| Crystal | Symmetry | System | Functional | Remark | Result | measured |
|---|---|---|---|---|---|---|
| Y0.125Ca0.875TiO3 | Pnma | random alloy | r2SCAN+U | - | mean sizes of spin moments in atomic spheres (Ti) 0.10 μB | - |
| Au$_{3}$Y$_{3}$Sb$_{4}$ | I$\bar{4}$3d | interstitial Y | r2SCAN with HSE06 band edges | - | transition level above valence band (+3/+2) 0.75 eV; transition level below conduction band (+3/+2) 0.22 eV; transition level above valence band (+2/+1) 0.79 eV; transition level below conduction band (+2/+1) 0.18 eV; transition level above valence band (+1/0) 0.91 eV; transition level below conduction band (+1/0) 0.06 eV | - |
| dehydroxylated pyrophyllite (Al$_{2}$Si$_{4}$O$_{11}$) | - | O vacancy, site 1a at 0 0 0 | DD-RSH-CAM | - | transition level above valence band (+2/+1) 4.17 eV; transition level below conduction band (+2/+1) 4.97 eV; transition level above valence band (+1/0) 4.31 eV; transition level below conduction band (+1/0) 4.82 eV; transition level above valence band (0/-1) 8.40 eV; transition level below conduction band (0/-1) 0.73 eV | - |
| Ca5Ir3O12 | P-62m | (21-30) surface, ending in O (out of CaO2) over O, Ir (out of CaIr) and Ca and, on the other side, ending in CaO over Ca (out of CaIr), O, CaO (out of CaO2) and CaIr | r2SCAN | - | mean surface energy 1.58 J/m²; mean tensile surface stress averaged over directions 0.5 N/m | - |
| α-quartz silicon dioxide | - | substitutional S on the O site neighboring F in an interstitial position | PBE0 | S_O–F_i(+3) can rearrange into a lower defect; S_O–F_i(+3) may not be converged; the host may rearrange around S_O–F_i(+3) | metastable transition level above valence band (+3/+2) 0.55 eV | - |
| Cs$_{2}$Hg$_{3}$I$_{8}$·H$_{2}$O(010) slab | Cm | HgI termination above I | r2SCAN+rVV10 | - | outer atoms move out from slab middle (Hg) -0.46 Å; outer atoms move out from slab middle (I) 0.23 Å | - |
| ordered Hf$_{0.5}$Zr$_{0.5}$O$_{2}$ | Pc | substitutional La on the Hf site neighboring substitutional La on the Hf site, an ordered alloy | r2SCAN | the host may rearrange around La_Hf–La_Hf(0); La_Hf–La_Hf(-2) can rearrange into a lower defect; La_Hf–La_Hf can rearrange into a lower defect | transition level above valence band (0/-2) 0.32 eV | - |
| rock-salt yttrium arsenide(110) slab | - | half a layer of YAs termination above YAs | r2SCAN | - | work function 4.02 eV | - |
| Ag6Mo10O33 | P-1 | interstitial H, in equilibrium with the phases into which the crystal would decompose | r2SCAN with HSE06 band edges | further charges may be stable | formation energy with Fermi level in mid gap 0.22 eV | - |
| Cu$_{2}$B$_{2}$SeS$_{3}$ | C2 | S-on-Se antisite defect, in the growth that favours it most | r2SCAN with HSE06 band edges | Its formation energy is below zero at every Fermi level, so either the crystal takes up this defect in bulk, or a competing phase that would limit it isn't listed | formation energy with Fermi level in mid gap -0.11 eV | - |
| HgGeSe(100) slab | P2$_{1}$/m | Hg termination above Se | r2SCAN+rVV10 | - | work function 4.32 eV | - |
| ordered Mg$_{0.2}$Cd$_{0.8}$S | R3m | substitutional In on the Cd site, site 3a at 0 0 0.8 | DD-RSH-CAM | - | transition level above valence band (+1/0) 3.02 eV; transition level below conduction band (+1/0) 0.04 eV | - |
| double perovskite FeCoLa$_{2}$O$_{6}$(10$\bar{1}$4) slab | R$\bar{3}$ | 2 O termination above La$_{2}$CoFeO$_{2}$ | r2SCAN+U | - | filled surface states above valence top 0.15 eV; tensile surface stress averaged over directions 1.3 N/m | - |
| Cs2Li3I5 | C2/m | (010) surface, ending in Cs2Li3I5 over Cs2Li3I5, from the bulk band edges | r2SCAN+rVV10 | - | electron affinity 1.25 eV | - |
| NiYGe$_{3}$(001) slab | Cmmm | half a layer of YGe termination above NiGe$_{2}$ | r2SCAN | - | outer atoms move out from slab middle (Y) -0.24 Å; outer atoms move out from slab middle (Ge) 0.11 Å | - |
| Pt5InP | P4/mmm | dilute Ba solute | r2SCAN | it replaces In | heat of solution at saturation 3.20 eV; change of volume 14.0 Å³ per solute atom | - |
| theta-aluminum oxide | C2/m | substitutional Si on the Al site | PBE0 | - | metastable transition level above valence band (+1/0) 6.64 eV; metastable transition level above valence band (0/-1) 6.52 eV | - |
| PdY$_{2}$(001) slab | Pnma | Y termination above YPd | r2SCAN | - | tensile surface stress averaged over directions 1.0 N/m | - |
| Li$_{4}$SeO$_{5}$ | C2/c | substitutional Tm on the Li site, site 8f at 0.11 0.17 0.44 | HSE06 | further charges may be stable; 4f levels left out | transition level above valence band (+2/0) 2.61 eV; transition level below conduction band (+2/0) 2.20 eV | - |
| cubic calcium fluoride | - | interstitial F neighboring H in an interstitial position | r2SCAN | - | binding energy (positive if they attract) (F_i(0) + H_i(+1) → F_i–H_i(+1)) 0.18 eV; binding energy (positive if they attract) (F_i(-1) + H_i(+1) → F_i–H_i(0)) 1.48 eV; binding energy (positive if they attract) (F_i(-1) + H_i(-1) → F_i–H_i(-2)) -0.36 eV | - |
| Sn$_{2}$CdMgP$_{4}$(001) slab | I$\bar{4}$ | half a layer of CdSn termination above 2 P, from the bulk band edges | HSE06 | - | ionization energy 4.80 eV | - |
| Nb3AlC2 | P63/mmc | neutral Nb vacancy, site 4f at 1/3 2/3 0.13, Nb-rich | r2SCAN | - | defect formation energy 4.10 eV | - |
| orthorhombic barium disilicide(100) slab | Pnma | Ba termination above Si, Ba and 3 Si, from the bulk band edges | r2SCAN | - | electron affinity 2.41 eV | BaSi2 (Pnma): electron affinity = 3.2 eV (film) |
| WSb2O6 | P-1 | Mn on W's site, site 2i at 0.23 0.27 0.01 | r2SCAN with HSE06 band edges | further charges may be stable | transition level above valence band (-2/-3) 1.38 eV; transition level below conduction band (-2/-3) 1.06 eV | - |